Simulation summary

DFT-PBEsol predicts that rock-salt lanthanum phosphide [Fm-3m] has a compression modulus of 78 GPa. In experiments on it, the bulk modulus is 67 GPa.
SevenNet-0 (machine-learned potential) predicts that TaMgO<sub>3</sub> [Pm-3m] has a modulus of rigidity (Hill average) of 32.85 GPa, a VRH-averaged elastic modulus E of 93.39 GPa, an elastic stiffness coefficient c<sub>11</sub> of 359.6 GPa, an elastic stiffness coefficient c<sub>12</sub> of 117.4 GPa, an elastic stiffness coefficient c<sub>44</sub> of 7.85 GPa and an isotropic Poisson ratio (VRH) of 0.421.
rev-vdW-DF2 gives manganese(II) iodide [C2/m] (+1.6% [010] uniaxial strain, lateral dimensions fixed) a mean nearest-neighbour (NN) spacing of 2.891 Å, a smallest first-neighbour distance of manganese of 2.891 Å and a maximum distance from Mn to its first-shell neighbors of 2.894 Å.
CHGNet 0.3.0 (machine-learned potential) gives calcium fluoride [Fm-3m] an average volume per atom of 14.0 A^3/atom. Experiment gives it a volume of 13.59 Å³/atom (diffraction).
DFT-PBE predicts that ordered ScGa<sub>0.5</sub>Al<sub>0.5</sub>O<sub>3</sub> [R3] has a calculated lowest direct bandgap of 4.552 eV.
DFT-PBE gives ScInGa2N4 [Pm] (+3% uniaxial strain along [100]) a lowest zone-center optical phonon frequency (negative if imaginary) of 99.54 cm-1.
PBE+D3(BJ) predicts that Sb2STe2 [R3m] has a m<sub>h</sub>* (harmonic average over directions) of 0.183 m_e.
DFT-r2SCAN predicts that ordered SrHf<sub>0.5</sub>Ti<sub>0.5</sub>O<sub>3</sub> [Amm2] ((001)-plane biaxial strain: +3%, cell clamped out of plane) (remark: doubtful) has a smallest first-neighbour distance of titanium of 1.847 Å.
DFT-PBEsol predicts that InBP2 [R3m] has an elastic stiffness coefficient c<sub>33</sub> of 243.0 GPa, an elastic stiffness coefficient c<sub>44</sub> of 41.75 GPa, an isotropic Poisson ratio (VRH) of 0.286, an empirically predicted hardness H<sub>V</sub> of 6.496 GPa, a longitudinal wave speed c<sub>L</sub> in a polycrystal of 5.742 km s⁻¹ and a polycrystalline transverse sound velocity of 3.142 km s⁻¹.
r2SCAN+D3(BJ) gives ordered Sn<sub>0.5</sub>Si<sub>0.5</sub>O<sub>2</sub> [P-6m2] a ΔE<sub>f</sub> of -2.14 eV atom⁻¹.
LAK predicts that VPdPtSi [Pmc2<sub>1</sub>] (remark: doubtful: it includes the strain energy of another functional's geometry) has a ΔE<sub>f</sub> of -0.31 eV atom⁻¹.
DFT (LDA) predicts that SnMnCa [P4/nmm] (remark: not the ground state) has a total magnetic moment per atom of 1.26 μB/atom.
DFT-PBE gives tantalum pentoxide [Cm] (uniaxial strain ε = +3% along [001]) a m<sub>h</sub>* (harmonic average over directions) of 2.391 m_e, an elastic strain energy of 9.713 meV per atom and a σ<sub>uniaxial</sub> (tensile > 0) of 8.031 GPa.
DFT-r2SCAN predicts that Sn<sub>3</sub>TiS<sub>4</sub>Se<sub>4</sub> [C2/m] (uniaxial strain ε = -2.4% along [001]) has a cell parameter a of 12.60 Å, a cell length b of 7.711 Å, a cell length c of 7.147 Å, a calculated density of 4.819 g cm⁻³, a mean nearest-neighbour (NN) spacing of 2.555 Å and a smallest first-neighbour distance of sulfur of 2.453 Å.
MACE-MPA-0 (machine-learned potential) gives Sn<sub>4</sub>Cu<sub>3</sub>Au [C2/m] an average volume per atom of 20.5 A^3/atom.
rSCAN predicts that lithium hydride [P6<sub>3</sub>/mmc] has a calculated lowest direct bandgap of 3.582 eV.
DFT-PBEsol gives spinel Rh<sub>2</sub>MgO<sub>4</sub> (remark: without LO-TO splitting) an ω<sub>max</sub>(Γ) of 606 cm-1.
DFT-PBEsol predicts that AlGaInP<sub>3</sub> [P3m1] (+2.25% equibiaxial strain in (11-20)) has an average volume per atom of 22.6 A^3/atom.
DFT-PBEsol gives silica [P6<sub>3</sub>22] (+1.2% equibiaxial strain in (0001)) an average volume per atom of 16.2 A^3/atom. In the lab, unstrained SiO2 (P3221) shows a volume of 12.56 Å³/atom (298 K, diffraction).
DFT-PBEsol predicts that ordered ZnIn<sub>0.5</sub>Al<sub>1.5</sub>O<sub>4</sub> [R-3m] has a θ<sub>D</sub>^el of 635.3 K.
DFT-PBEsol predicts that Al<sub>3</sub>Pt<sub>5</sub> [Pbam] (+1.2% equibiaxial strain in (001)) has a mean density of states in a window of roughly ±0.4 eV centred on E<sub>F</sub> of 0.270 states/eV per atom, an elastic strain energy of 3.232 meV per atom and a half-trace of the in-plane stress tensor (compression negative) of 2.960 GPa.
DFT-PBEsol gives MnFeCo2 [P2/m] (+2.4% biaxial strain in the (010) plane) a total magnetic moment per atom of 2.10 μB/atom.
PET-OMAD-S (machine-learned potential) predicts that ordered In<sub>0.5</sub>Al<sub>0.5</sub>N [P-6m2] has a ΔE<sub>f</sub> of -0.41 eV atom⁻¹.
PBE+rVV10L gives a two-dimensional (2D) nanosheet of manganese thiogallate (+2.25% in-plane biaxial strain) a mean density of states in a window of roughly ±0.2 eV centred on E<sub>F</sub> of 0.270 states/eV per atom, a spin polarization ratio near the Fermi energy of 19.37 % and a largest local spin magnetic moment μ<sub>spin</sub> of 3.999 μ_B.